{"compound": "TlNiO3", "space_group": "R3c", "measured": "TlNiO3 (P21/c): volume = 10.66 Å³/atom (diffraction)", "method": "PET-OMat-S (machine-learned potential)", "V/N [Å3/atom]": 11.5}
{"compound": "Sr₂ZrGeO₆", "space_group": "Fm3̄m", "method": "DFT (PBEsol)", "V/N [Å3/atom]": 12.4}
{"compound": "CrTiCN", "space_group": "Cm", "system": "+2.4% biaxial strain parallel to (001)", "method": "HSE06 hybrid DFT", "largest local spin magnetic moment μ_spin [μB]": 2.590}
{"compound": "In₂Ga₂SSe₃", "space_group": "R3m", "method": "PET-OMAD-S+D3(BJ) (machine-learned potential)", "B0 [GPa]": 38}
{"compound": "Al₄TeSeS₂", "system": "isolated sheet", "method": "GLLB-SC", "average electron effective mass [m₀]": 0.49}
{"compound": "barium titanium oxide", "space_group": "Pm3̄m", "system": "keeping the SrTiO₃ lattice", "measured": "unstrained BaTiO3 (Pm-3m): band gap = 3.41 eV (thermal gap from high-temperature equilibrium conductivity (above 600 C), conductivity minimum vs PO2)", "method": "HSE06 hybrid DFT", "calculated energy band gap [eV]": 3.40}
{"compound": "ZrCd₂", "space_group": "I4/mmm", "system": "+1.5% biaxial strain parallel to (001)", "method": "DFT (PBE)", "remark": "without LO-TO splitting", "maximum zone-center phonon frequency (no LO-TO splitting) [1/cm]": 144}
{"compound": "Hf₄CN", "space_group": "I4̄m2", "system": "-2.25% biaxial strain parallel to (001)", "method": "DFT (PBEsol)", "remark": "doubtful", "elastic strain energy [meV/atom]": 23.28}
{"compound": "rock-salt NaCl", "space_group": "Fm-3m", "system": "-3% uniaxial strain along [111]", "measured": "unstrained NaCl (Fm-3m): band gap = 8.8 eV (single crystal, approximate, from Wannier-Mott exciton series limit)", "method": "GW (G0W0 from PBE)", "calculated energy band gap [eV]": 8.04}
{"compound": "HfGeO4", "space_group": "Cmmm", "system": "+2% biaxial strain in the (001) plane", "method": "DFT-LDA", "maximum first-shell O–neighbour separation r_max [Å]": 2.116, "ε⊥ (normal to the (001) plane) [%]": -1.192}
{"compound": "InCuH2O2", "space_group": "C2", "method": "DFT (PBEsol)", "V/N [Å3/atom]": 11.4}
{"compound": "SnReS2Se2", "space_group": "P3m1", "system": "+1% biaxial strain in the (0001) plane", "method": "rev-vdW-DF2", "V/N [Å3/atom]": 22.1}
{"compound": "MgSiAs₂O₈", "space_group": "Amm2", "system": "uniaxial strain ε = -2% along [010]", "method": "r2SCAN meta-GGA", "V/N [Å3/atom]": 11.1}
{"compound": "Ga₄PAs₂Sb", "space_group": "Pmm2", "method": "GFN1-xTB (tight binding)", "V/N [Å3/atom]": 24.7}
{"compound": "ordered Zr₀.₅Ti₀.₅N", "space_group": "P4/mmm", "system": "+1% biaxial strain parallel to (110)", "method": "PW91", "density of states within about 0.2 eV of the Fermi energy [states/eV per atom]": 0.422, "mean Fermi velocity ⟨vF⟩ [10⁵ m/s]": 7.208}
{"compound": "Mg2PBr", "space_group": "P-6m2", "system": "+1.5% shear strain between [1-100] and [11-20]", "method": "GLLB-SC", "hole conductivity effective mass (directional harmonic mean) [m₀]": 0.773}